First-principles data

DFT-LDA gives CoMnB2 in Pmc2_1 (at 6 GPa) (remark: doubtful) a volume of 7.4 Å³ per atom.
SCAN+rVV10 predicts that Rb2ZrClBr5 in I4mm has a volume of 32.3 Å³ per atom.
GGA-PBEsol predicts that AlIn3Sb4 in P-1 (C2/m order with 42% unlike pairs) has a volume of 26.4 Å³ per atom.
PBEsol+U+D4 predicts that Zn2TeSe in P-4m2 has a volume of 24.7 Å³ per atom.
r2SCAN meta-GGA gives NaScAs2O7 in C2 (+1% biaxial strain in the (001) plane) a volume of 13.3 Å³ per atom.
HSEsol predicts that Au2CdGeS3Se in Cm has a volume of 22.5 Å³ per atom.
DFT-LDA predicts that PtSrBa in P4/nmm has a volume of 31.7 Å³ per atom.
GGA-PBEsol gives Pb5Si3Ge2 in Cm a volume of 29.9 Å³ per atom.
GGA-PBEsol gives Y4P3Bi in Pm-3m (at 2 GPa) a volume of 23.5 Å³ per atom.
DFT-LDA predicts that GeSe3 in P21/m has a volume of 23.2 Å³ per atom.
GGA-PBEsol predicts that ZnCdPb2Se4 in Pm (at 1 GPa) has a volume of 29.4 Å³ per atom.
HSE06 hybrid DFT predicts that BaRbP in F-43m has a volume of 39.2 Å³ per atom.
r2SCAN meta-GGA gives Ni3Mg2Si Laves phase a volume of 12.9 Å³ per atom.
r2SCAN meta-GGA gives Fe2TiSr3O9 in P4/mmm a volume of 11.5 Å³ per atom.
When C2H12N12O4 (C2/c) is measured, the volume is 9.21 Å³/atom (173 K, diffraction). HSE06+D3 predicts that C2H12N12O4 in C2/c has a volume of 9.0 Å³ per atom.
GGA-PBEsol predicts that TaNb2SiGe5 in C2 (-2.4% biaxial strain in the (001) plane) has a volume of 15.0 Å³ per atom.
PET-OMat-S (machine-learned potential) predicts that RhNiCuAl in Pmmm has a volume of 12.5 Å³ per atom.
GGA-PBEsol gives Zn5CdSSe5 in P3m1 (-2.4% uniaxial strain along [11-20]) a volume of 22.6 Å³ per atom.
As measured, Tl (Im-3m) has a volume of 29.25 Å³/atom (diffraction). GGA-PBEsol gives Tl in Im-3m a volume of 28.5 Å³ per atom.
r2SCAN meta-GGA gives MoPbF6 in P312 (+1.5% uniaxial strain along [0001]) a volume of 17.0 Å³ per atom.
When CuScS2 (P3m1) is measured, the volume is 18.40 Å³/atom (diffraction). GGA-PBEsol gives CuScS2 in R-3m a volume of 21.2 Å³ per atom.
PBEsol+SOC predicts that Pd3Pt2Si4 in P3m1 (at 2.5 GPa) has a volume of 15.6 Å³ per atom.
GGA-PBEsol gives Co4PdPt3 in P4mm (spins ferromagnetic) a volume of 12.8 Å³ per atom.
In the lab, ZrSrO3 (Pnma) shows a volume of 13.79 Å³/atom (diffraction). rigid-ion Morse (force field) predicts that tetragonal ZrSrO3 in I4/mcm has a volume of 14.1 Å³ per atom.